Simulation summary

La$_{10}$Bi$_8$O$_{27}$ (space group P1, #1) | DD-r2SCANH with spin-orbit coupling | calculated band gap E$_g$: 2.8 eV
MgTeO$_3$ (space group R$\bar{3}$, #148) | hybrid DFT (HSE06) | calculated band gap E$_g$: 4.7 eV
Hg$_3$ZrSe$_2$Br$_6$ (space group P2$_1$/c, #14) | r2SCAN+rVV10 | K$_0$: 24 GPa
Pt$_4$Si (space group P4/nmm, #129) | r2SCAN, intrinsic part, bands filled at 300 K | unconventional spin Hall conductivity (r²SCAN, spin polarisation along the spin flow): 193 ħ/e S/cm | σ$_{SH}$ (r2SCAN): 821 ħ/e S/cm
Ba$_2$LaO$_3$ (space group Immm, #71) | anisotropic Eliashberg theory in r2SCAN | T$_c$ (anisotropic Eliashberg, r2SCAN, any SOC correction included): 0.7 K
KLa$_2$NbO$_6$ (space group C2/m, #12) | MPB, on r2SCAN with the gap of HSE06 | shortest wavelength with anomalous dispersion in a waveguide: 608 nm
CuC$_2$NH$_5$I (space group P$\bar{1}$, #2) | the Bethe-Salpeter equation for an X-ray absorption spectrum (on r2SCAN's bands) | σ$_{abs}$ at the first N K-edge XAS peak (BSE): 1.63 Mb
AgSn3Se4 (space group Cmmm) | r2SCAN+rVV10 | K$_0$: 62 GPa
UIrAl (space group P$\bar{6}$2m, #189) | Meep, on r2SCAN | wire-grid polarisation extinction ratio for 193 nm light: 21.8 dB | wire-grid polarizer transmittance at 193 nm: 32 %
xenotime-type LuAsO$_4$ | DFT (r2SCAN) | V/N: 13 Å^3/atom [expt.: volume 12.53 Å³/atom (diffraction)]
TiSnO$_4$ (space group Cmm2, #35) | G₀W₀@r2SCAN | G₀W₀ conduction-band complexity factor: 0.9 | smallest principal electron effective mass (G₀W₀): 0.69 m0 | G₀W₀ conduction-band effective mass in the heavy-mass direction: 0.87 m0 | assured Fermi surface complexity factor for electrons from G0W0: 0.9 | assured m*$_{DOS}$,e (G₀W₀): 0.71 m0
W$_2$Mo$_3$Si$_3$ (space group Ibam, #72) | r2SCAN, from the elastic constants | compressional wave speed in the polycrystal: 6.46 km/s | S-wave velocity V$_S$ of the polycrystalline aggregate: 3.53 km/s | Debye temperature θ$_D$ calculated from elastic constants: 483 K